{"formula": "MgSnN2", "sg": "I41/amd", "xc": "hybrid DFT (HSE06)", "cell volume per atom [Å³/atom]": 11.1}
{"formula": "Y2ZrO5", "sg": "Pnma", "xc": "DFT (r2SCAN)", "cell volume per atom [Å³/atom]": 14.2}
{"formula": "Sr2TiPt7P3", "sg": "I-4m2", "xc": "DFT (r2SCAN)", "cell volume per atom [Å³/atom]": 17.5}
{"formula": "Rb2B2Se7", "sg": "C2/c", "xc": "DFT (r2SCAN)", "cell volume per atom [Å³/atom]": 28.9, "experimental value": "volume 27.76 Å³/atom (diffraction)"}
{"formula": "Ag2SiSeS2", "sg": "Cmc21", "xc": "r2SCAN+rVV10", "cell volume per atom [Å³/atom]": 22.1}
{"formula": "La3GaBr3", "sg": "Pm-3m", "xc": "r2SCAN+rVV10", "cell volume per atom [Å³/atom]": 32.5, "experimental value": "volume 32.03 Å³/atom (diffraction)"}
{"formula": "Zr7Ge(P2O7)8", "sg": "P-1", "xc": "PBE0", "cell volume per atom [Å³/atom]": 14.4}
{"formula": "Sc4C2As", "sg": "R-3m", "xc": "DFT (r2SCAN)", "cell volume per atom [Å³/atom]": 17.1}